How well do first-principles methods describe CaPd3Ti4O12 (Im-3)?

Lattice constant a. Calculations give 7.505 Å with r²SCAN. In the lab it is 7.498 Å (300 K, diffraction).

Volume. Calculations give 10.41 Å³/atom with HSE06 and 10.52 Å³/atom with r²SCAN. In the lab it is 10.54 Å³/atom (300 K, diffraction).